{"formula": "tetragonal ZnCdS2", "sg": "I-42d", "case": "(110) face, 7.9 Å film", "xc": "HSE12s", "calculated Eg (direct) [eV]": 3.143}
{"formula": "tetragonal HgCd2S2Te", "sg": "I-4m2", "case": "(100) face, 8.6 Å film", "xc": "DFT-HSE06", "calculated Eg (direct) [eV]": 1.604}
{"formula": "rhombohedral Al3InP2Sb2", "sg": "R3m", "case": "(11-20) face, 8.4 Å film", "xc": "DFT-r2SCAN", "calculated Eg (direct) [eV]": 1.577}
{"formula": "antipolar orthorhombic ZrO2", "xc": "DFT-HSE06", "calculated Eg (direct) [eV]": 5.561, "experiment": "ZrO2 (monoclinic, P21/c): smallest direct gap 5.3 eV (electron energy loss spectroscopy)"}
{"formula": "orthorhombic Ga5P3Sb2", "sg": "Imm2", "xc": "DFT-HSE06", "calculated Eg (direct) [eV]": 0.936}
{"formula": "tetragonal AgLaF4", "sg": "P4/mmm", "xc": "DFT-HSE06", "calculated Eg (direct) [eV]": 4.905}
{"formula": "monoclinic InSbS", "sg": "C2/m", "xc": "HSEsol", "calculated Eg (direct) [eV]": 1.806, "directional harmonic mean hole mass ⟨1/mh*⟩⁻¹ [m0]": 0.553}
{"formula": "Pt4SSe4Te3", "sg": "Pm", "case": "sheet, 1 layer", "xc": "HISS", "calculated Eg (direct) [eV]": 1.506}